DD-RSH-CAM with spin-orbit coupling run on Rb2RaMgBr6 (Fm-3m) finished: computed band gap = 6.73 eV
DFT-HSE06 run on KWOF5 (I4mm) finished: computed band gap = 6.12 eV
GW (G0W0@r2SCAN) run on Ca4NH5 (Immm) finished: computed band gap = 3.04 eV
DFT-HSE06 run on ScIrF6 (Fm-3m) finished: computed band gap = 4.13 eV
DFT-r2SCAN run on Ta3C2 (R-3m) finished: computed band gap = 0.00 eV
DFT-r2SCAN run on Na2AcAuO2 (P-3m1) finished: computed band gap = 1.32 eV
r2SCAN+rVV10 run on CeCuNSe (P4/nmm) finished: computed band gap = 0.55 eV
DFT-r2SCAN run on Ag2GeS3 (Cc) finished: computed band gap = 0.88 eV [expt.: Ag2GeS3 (Cmc21): optical gap 2.04 eV (extrapolated as for an indirect gap, at an unstated temperature, by diffuse reflectance, on a polycrystalline sample)]
DFT-r2SCAN run on GdYN2 (R-3m) finished: computed band gap = 0.00 eV
DFT-r2SCAN run on LiLa2AsO6 (R-3) finished: computed band gap = 4.75 eV
DD-RSH-CAM with spin-orbit coupling run on Ba2Si (Pnma) finished: computed band gap = 0.19 eV
DFT-HSE06 run on BiAuSe2 (R-3m) finished: computed band gap = 0.00 eV
DFT-r2SCAN run on Si3TeO8 (C2) finished: computed band gap = 4.34 eV
DFT-HSE06 run on K2C2O5 (C2) finished: computed band gap = 6.77 eV
DFT-HSE06 run on LiAsSe2 (Pca21) finished: computed band gap = 1.42 eV [expt.: LiAsSe2 (Cc): band gap 1.11 eV (powder)]
DFT-HSE06 run on BiMgO2I (P4mm) finished: computed band gap = 2.83 eV
DFT-HSE06 run on Sr2BeP2 (Cmc21) finished: computed band gap = 0.26 eV
DFT-r2SCAN run on Cu2Mg3O4Cl2 (I4/mmm) finished: computed band gap = 0.68 eV
DFT-HSE06 run on LiAlSe2 (I-42d) finished: computed band gap = 4.00 eV [expt.: LiAlSe2 (Pna21): band gap 3.6 eV (powder, optical band gap)]
HSEsol run on CsCaMg3P3 (Pmm2) finished: computed band gap = 1.81 eV
DFT-HSE06 run on RbNa5As2 (P-3m1) finished: computed band gap = 0.31 eV
DFT-PBE run on Ag2Te (Pn-3m) finished: computed band gap = 1.84 eV [expt.: Ag2Te (P21/c): band gap 0.03 eV (p-type sample, from transport analysis assuming acoustic phonon scattering (r = 0))]
DFT-PBE run on Ba2OsO6 (P-3m1) finished: computed band gap = 1.23 eV
DFT-r2SCAN run on TlFeO2 (R-3c) finished: computed band gap = 2.29 eV
DFT-r2SCAN run on CrOsO4 (P2/c) finished: computed band gap = 0.59 eV
DFT-HSE06 run on LuIr3Te6 (R-3) finished: computed band gap = 0.33 eV
DFT-HSE06 run on Tl2PdBrF3 (Amm2) finished: computed band gap = 2.72 eV
DFT-HSE06 run on NaBeSbF6 (P21) finished: computed band gap = 6.78 eV
DFT-r2SCAN run on Na5Bi4Se9 (C2/m) finished: computed band gap = 0.00 eV
HSEsol run on wurtzite-kesterite Ag2ZnSiS4 finished: computed band gap = 2.91 eV [expt.: band gap 3.28 eV (monoclinic, direct)]
DFT-PBE run on CuAlF6 (R32) finished: computed band gap = 0.00 eV
DFT-HSE06 run on Al3RhO6 (R-3) finished: computed band gap = 3.80 eV